Simulation summary

crystal & symmetry & system & functional & remark & result & lab value \\
\hline
NbW2MoSe8 & P-6m2 & (0001) biaxial strain, ε = -3% & PBE+D3(BJ) & doubtful & density of states within about 0.4 eV of the Fermi level 0.253 states/eV per atom & - \\
BaPbO3 & Imma & - & r2SCAN & doubtful: it includes the strain energy of another functional's geometry & formation energy -1.98 eV per atom & - \\
ordered WSe1.5S0.5 & - & two-dimensional crystal, isotropic in-plane strain of +2.4% & GFN1-xTB (tight binding) & - & electron effective mass 0.41 electron masses & - \\
In2NAs & R3m & biaxially strained by +1.6% in the (0001) plane, cell otherwise fixed & PBE & - & mean distance to the nearest neighbour 2.363 Å; shortest distance from As to its first shell of neighbours 2.586 Å; longest distance from As to its first shell of neighbours 2.714 Å & - \\
Mn2AsCl & P4mm & (001) biaxial strain, ε = -1.2% & rev-vdW-DF2 & - & magnetic moment 0.00 μB per atom & - \\
O3-type sodium cobalt oxide & - & uniaxially strained by +2% along [1-100] & WC & doubtful & hole mass (harmonic mean over directions) 4.657 m_e & - \\
TiGe3O8 & Immm & - & HSE06 & - & theoretical band gap 3.44 eV & - \\
ordered In0.5Ga0.5P & P3m1 & uniaxially strained by +2% along [11-20] & HSE06@PBE & - & theoretical band gap 1.28 eV & unstrained In0.5Ga0.5P (alloy, F-43m): band gap 1.9 eV (298 K, direct, random alloy (disordered Ga/In)) \\
HfC & Fm-3m & on the lattice of NbC & PET-OMAD-S (machine-learned potential) & - & bulk modulus 378 GPa & unstrained HfC (Fm-3m): bulk modulus 241 GPa (298 K) \\
Ge3HfO8 & Immm & uniaxially strained by +0.75% along [010] & PBEsol & - & electron effective mass 0.26 electron masses & - \\
LiCrAsI & P3m1 & - & revPBE & without LO-TO splitting & highest zone-center phonon 319 cm⁻¹ & - \\
anti-Ruddlesden–Popper Ca4As2O & I4/mmm & +2% uniaxial strain along [001] & HSE06@PBE & - & theoretical band gap 2.17 eV & - \\
ordered Mg0.125Cd0.375Zn0.5O & Pm & - & PBEsol & - & volume 13.4 Å³ per atom & - \\
PbZrO3 & Amm2 & +0.8% biaxial strain in the (010) plane & r2SCAN & - & theoretical band gap 3.12 eV & - \\
Ru2CoNi & P4/mmm & - & LDA & doubtful & volume 11.7 Å³ per atom & - \\
Ru3CoAl6 & P3m1 & +1% uniaxial strain along [1-100] & PBEsol & - & mean transverse strain -0.301 % & - \\
HfSiC2 & R3m & +1.5% biaxial strain in the (0001) plane & SevenNet-l3i5+D3(BJ) (machine-learned potential) & - & energy relative to the unstrained cell 6.025 meV/atom; mean in-plane stress, positive in tension 4.764 GPa & - \\
ordered Ta0.25Nb1.75CN & C2 & (001) biaxial strain, ε = +1.6% & r²SCAN+rVV10 & - & theoretical band gap 0.00 eV & - \\
sulvanite-type Cu3TaSe4 & P-43m & +0.8% uniaxial strain along [111] & PBEsol & - & volume 22.0 Å³ per atom & - \\
TiAl3-type NbGa3 & - & - & PW91 & - & volume 16.1 Å³ per atom & volume 15.69 Å³/atom (diffraction) \\
CeNi4Ge & Cmmm & - & optB86b-vdW & doubtful & density of states within about 0.2 eV of the Fermi level 1.164 states/eV per atom & - \\
Nb2PtNiSi2 & P2_1/m & - & PBEsol & - & volume 14.1 Å³ per atom & - \\
stannite-type silver zinc tin sulfide & - & (100) biaxial strain, ε = +1.6% & PBEsol & - & lattice constant c 12.07 Å; density 4.895 g/cm³; mean distance to the nearest neighbour 2.398 Å; shortest distance from Zn to its first shell of neighbours 2.347 Å; longest distance from Zn to its first shell of neighbours 2.347 Å; strain normal to the (100) plane -2.478 % & unstrained Ag2ZnSnS4 (pirquitasite, I-4): density 4.822 g/cm³ (calculated from X-ray cell, X-ray diffraction); unstrained Ag2ZnSnS4 (pirquitasite, stannite type, I-42m): a = 5.786, c = 10.829 Å \\
PbMg3S4 & R3m & - & PBEsol & - & formation energy -1.11 eV per atom & - \\